1. PbSi3C2Ge2 (P3m1): PBE density of states N(E) averaged over approximately E_F ± 0.2 eV 0.208 states/eV per atom
2. Ni2Co5SiGe3 (P-6m2), under 12 GPa: PET-OMat-S (machine-learned potential) cell volume per atom 11.4 Å^3/atom
3. V2ZrHf2O10 (R3m): PBEsol density of states N(E) averaged over approximately E_F ± 0.4 eV 0.302 states/eV per atom, DOS spin polarization near E_F 99.95 %, max. atomic spin moment m_s 1.072 Bohr magnetons
4. W2MoNbS4Se4 (P-6m2): GFN1-xTB (tight binding) cell volume per atom 17.7 Å^3/atom
5. Sn2HgAu9 (C2), +2% biaxial strain parallel to (001): r²SCAN density of states N(E) averaged over approximately E_F ± 0.4 eV 0.281 states/eV per atom, average in-plane stress (tensile positive) 1.215 GPa
6. L10 PtPd (P4/mmm), -1.5% biaxial strain in the (001) plane: rVV10 computed bandgap 0.00 eV
7. Li2KInF6 (Fm-3m): r²SCAN enthalpy of formation -2.59 eV per atom
8. WSSe (R3m): GFN1-xTB (tight binding) wavenumber of the lowest-lying optical phonon at the Brillouin zone centre (negative if imaginary) 214.2 cm-1
9. LiSbOTe (R3m): HSE06@PBE computed bandgap 1.04 eV
10. SnZrSr2O6 (I4/m), -0.75% biaxial strain parallel to (001): rigid-ion Morse (force field) energy relative to the unstrained structure 1.463 meV atom⁻¹, average in-plane stress (tensile positive) -2.295 GPa
11. MoSSe, 2D sheet: PBE (remark: doubtful) E_vac − E_VBM 6.00 eV
12. GaAlN2 (Cm): MACE-MPA-0 (machine-learned potential) enthalpy of formation -1.00 eV per atom
13. Cu2CsBr3 (Cmcm), -1% uniaxial deformation along [010]: PBE+D3(BJ) average electron effective mass 0.32 mₑ
14. BaZnAsF (P4/nmm): LDA cell volume per atom 19.9 Å^3/atom
15. GaAg2LuO4 (P-1), chemically ordered, P-1: PBE cell volume per atom 14.1 Å^3/atom
16. Cr4Y2Ca6O15 (C2): r²SCAN net magnetization 0.00 μB/atom
17. Ti3MoSi3Ge (Pm), +2% biaxial strain in the (001) plane, other dimensions held: PBEsol ⟨d_NN⟩ 2.574 Å, shortest center-to-vertex distance in the Ti coordination polyhedron 2.530 Å, longest center-to-vertex distance in the Ti coordination polyhedron 3.002 Å
18. RbCsGe2I6 (Pm): PBEsol unit cell dimension a 6.648 Å, b-axis lattice constant 8.266 Å, unit-cell edge length c 8.123 Å, crystal density 4.474 g/cc, ⟨d_NN⟩ 2.964 Å, angle β between the conventional lattice vectors a and c 110.7 degrees
19. Hf2Nb2Si3Ge (Pm): PBEsol mean Nb-site bond distance (CN = 7) 2.705 Å
20. Pb6SSe2Te3 (C2): PBE cell volume per atom 32.4 Å^3/atom
21. InS (I4/mcm), +1.5% uniaxial deformation along [110]: PBEsol cell volume per atom 24.3 Å^3/atom [measured: unstrained InS (Pnnm): volume 23.29 Å³/atom (diffraction)]
22. Cd2SSe (Cm), Cm ordering, 56% unlike pairs: revPBE+D3(BJ) energy difference ΔE with respect to the Cm arrangement having 44% dissimilar-atom pairs -2.343 meV atom⁻¹
23. AlLa3B (Pm-3m): PBE enthalpy of formation -0.03 eV per atom
24. MAX-phase AlTi2N, -3% equibiaxial strain in (0001), other strain components zero: PET-MAD-S 1.6 (machine-learned potential) energy relative to the unstrained structure 23.64 meV atom⁻¹, average in-plane stress (tensile positive) -10.62 GPa
25. InYSe2Cl2, 2D sheet: PBEsol (remark: doubtful) E_vac − E_CBM 4.17 eV
26. ThPt2Ge2 (I4/mmm): r²SCAN enthalpy of formation -0.87 eV per atom
27. IrIn6Si2O8 (Fm-3m), -2.4% biaxial strain in the (001) plane: PBE (remark: doubtful) density of states N(E) averaged over approximately E_F ± 0.4 eV 0.139 states/eV per atom
28. Au2CuSn3 (Cmc21), +1% biaxial strain in the (001) plane: PET-OMAD-S (machine-learned potential) cell volume per atom 21.4 Å^3/atom
29. BN (P6_3/mmc), +1.2% biaxial strain parallel to (0001): PBEsol average electron effective mass 0.55 mₑ
30. ZrTa2C3 (P-3m1): optB88-vdW density of states N(E) averaged over approximately E_F ± 0.2 eV 0.296 states/eV per atom
31. Al2GaMn2Ge (P4mm): LDA density of states N(E) averaged over approximately E_F ± 0.2 eV 0.318 states/eV per atom, DOS spin polarization near E_F 1.53 %, max. atomic spin moment m_s 1.912 Bohr magnetons
32. NaCl-type NdS, -2.4% uniaxial deformation along [001]: PBE net magnetization 1.81 μB/atom